First-principles data

## SrZnO2 (Pnma)
HSEsol results
calculated band gap: 3.92 eV
experimental value: SrZnO2 (Pnma): band gap = 3.95 eV (nanostructure, optical absorption edge)